DFT-PBEsol gives YGaAl2N4 (Cm) a volume of 12.4 Å³/atom.

DFT (r2SCAN) predicts that Y2AsTe (R-3m) has a volume of 27.0 Å³/atom.

DFT-PBEsol predicts that Sm2O2S (P-3m1) has a volume of 16.9 Å³/atom. In the lab, Sm2O2S (P-3m1) shows a volume of 17.64 Å³/atom (diffraction).

hybrid DFT (HSE06) predicts that HfLu2Au (P4/mmm) has a volume of 24.1 Å³/atom.

hybrid DFT (HSE06) gives MgCdSnSe2S (Cm) a volume of 22.7 Å³/atom.

hybrid DFT (HSE06) predicts that Mn2CoGe (F-43m) (-1% biaxial strain in the (001) plane) (remark: doubtful: the run may have ended in a false, metastable or unconverged electronic or spin state) has a volume of 13.4 Å³/atom.

SCAN+rVV10 predicts that KAgF6 (R-3m) has a volume of 14.0 Å³/atom.

DFT-PBEsol predicts that NaBaScWO6 (F-43m) has a volume of 13.0 Å³/atom.

hybrid DFT (HSE06) gives chalcopyrite MgGeAs2 (at 1.5 GPa) a volume of 24.1 Å³/atom.

PBEsol+D3(BJ) gives anti-Ruddlesden-Popper Ca4P2O a volume of 20.4 Å³/atom.

DFT (r2SCAN) gives Sr2Sb2O2S3 (C2/m) a volume of 22.0 Å³/atom.

GAM predicts that Cr6O (P-31m) has a volume of 11.0 Å³/atom.

GFN1-xTB (tight binding) gives Al4NP3 (Cm) a volume of 19.2 Å³/atom.

DFT-PBEsol predicts that Cs3Au2Br (Immm) (at 1 GPa) has a volume of 42.2 Å³/atom.

AM05 gives LuAsO4 (P4/nbm) a volume of 11.2 Å³/atom. Measurements on LuAsO4 (I41/amd) find a volume of 12.53 Å³/atom (diffraction).

DFT-PBEsol gives Ag2CuIn (Pmmm) a volume of 16.4 Å³/atom.